Simulation summary

Within a hybrid's calculation of manganese's light (HSE06 ΔSCF on r2SCAN+U's structure, scaled to measurement), zinc tantalum nitride (Zn2TaN3) (space group #36) is found to have a photon energy of Mn(II) emission of 1.384 eV. the Cs2S3Si (001) surface (space group #12) was studied in r2SCAN+rVV10, where its γ_surf equals 0.26 J/m2. The (21-31) face of titanium silicide (Ti2Si) (space group #189) was studied in DFT-r2SCAN, where its γ_surf equals 2.38 J/m2. lanthanum niobium oxide (La3Nb8O24) (space group #12) was studied in r2SCAN+rVV10, where its ρ equals 5.25 g/cm³, its E_compound − E_competing phases equals 22 meV/atom, its cohesive energy per atom equals 7.05 eV/atom and its DOS at the Fermi level equals 0.08 per eV per atom. Mg2O8P2Sr (space group #147) was studied in DFT-HSE06, where its net spin moment equals 0.00 μB/atom. Within r2SCAN+rVV10, rock-salt CaS is found to have a ρ of 2.62 g/cm³ and a cohesive energy per atom of 5.13 eV/atom. Experimentally, CaS (Fm-3m) has a density of 2.59 g/cm³ (cubic, 298 K) and a cohesive energy of 925 kJ/mol, or 4.79 eV per atom (heats of formation). Within r2SCAN+rVV10, wolframite-type InO4V (space group #13) is found to have a ρ of 5.85 g/cm³, an E_compound − E_competing phases of 29 meV/atom and a cohesive energy per atom of 5.45 eV/atom. Experimentally, InO4V (phase not stated) has a density of 4.61 g/cm³ (crystalline phase). HfZn (space group Pm-3m) was studied in r2SCAN+rVV10, where its calculated band gap Eg equals 0.00 eV. Within DD-RSH-CAM, scandium aluminum oxide (Sc3Al5O12) (space group #230) is found to have a calculated DD-RSH-CAM minimum direct gap minus fundamental gap of 0.04 eV. Within DFT-r2SCAN, the ordered Hf1.5Ti0.5N (101) surface (space group #12) is found to have a WF of 3.32 eV. Within DFT-r2SCAN, Ba5Sc6O14 (space group Cmc21) is found to have a ρ of 4.26 g/cm³, an E_compound − E_competing phases of 128 meV/atom and a cohesive energy per atom of 6.33 eV/atom. Ba3TiO5 (space group I4/mcm) was studied in DFT-HSE06, where its calculated minimum direct band gap equals 4.17 eV. y-O7Si2Y2 was studied in DFT-HSE06, where its net spin moment equals 0.00 μB/atom. Within DFT-r2SCAN, Cu3Be intermetallic (space group #123) is found to have a bulk modulus of 160 GPa. B6Ba6HfO18Sr (space group #148) was studied in DFT-r2SCAN, where its calculated band gap Eg equals 5.07 eV. zirconium lead carbide (Zr3PbC) (space group #63) was studied in DFT-r2SCAN, where its E_form equals -0.68 eV/atom. AgCuGa2Se2Te2 (space group #5) was studied in r2SCAN+rVV10, where its net spin moment equals 0.00 μB/atom. Within DFT-HSE06, zinc beryllium telluride (Zn3BeTe4) (space group #121) is found to have a calculated minimum direct band gap of 2.82 eV and a calculated electronic band gap Eg with SOC included of 2.48 eV. Pb2ZnO2Cl2 (space group C2/m) (scheme: MBD-FI, parts: layers) was studied in HSE06+TS (on r2SCAN+rVV10's structures), where its interlayer binding energy at the HSE06+TS level equals 24.8 meV Å⁻². Within DFT-r2SCAN, Ti2Cr2C3 (space group C2/m) is found to have a net spin moment of 0.00 μB/atom. PbPtTe (space group P213) was studied in DFT-r2SCAN, where its average volume per atom equals 24.8 Å³/atom. sodium strontium bromide (NaSrBr3) (space group #148) was studied in DFT-HSE06, where its calculated minimum direct band gap equals 5.63 eV and its calculated electronic band gap Eg with SOC included equals 5.48 eV. AgAsGeSe (space group #160) was studied in DFT-r2SCAN, where its bulk modulus equals 58 GPa. Within DFT-HSE06, lead zirconium titanium oxide (Pb2ZrTiO6) (space group #99) is found to have a calculated minimum direct band gap of 3.94 eV. the H8O8SnSr2 (100) surface (space group #14) was studied in DFT-r2SCAN, where its IP equals 5.70 eV. Fe4H4Li12O32P7Sb (space group #1) (gap: own, wavelength: 589, thickness: 500) was studied in r2SCAN+U with independent particles and r2SCAN+U's gap, where absorption reaches 1 per μm, where its E(α = 1 μm⁻¹) equals 2.24 eV. HfV3O9 (space group Cc) was studied in r2SCANh (remark: the magnetic order is undecided), where its net spin moment equals 0.08 μB/atom. Within DFT-r2SCAN, the (111) face of niobium iridium silicide (NbIrSi) (space group #62) is found to have a γ_surf of 2.62 J/m2. Within DFT-r2SCAN, β-AlB4Lu is found to have a rigidity modulus of 161 GPa and a Young's modulus E of 376 GPa. Within DFT-HSE06, GeMg2N4Sn (space group #7) is found to have a calculated band gap Eg of 3.10 eV. Within r2SCAN+rVV10, BK3S3 (space group #14) is found to have a rigidity modulus of 10 GPa and a Young's modulus E of 25 GPa. Within r2SCAN+rVV10, stannite CuInSe4Zn2 is found to have a ρ of 5.57 g/cm³, an E_compound − E_competing phases of 5 meV/atom and a cohesive energy per atom of 3.30 eV/atom.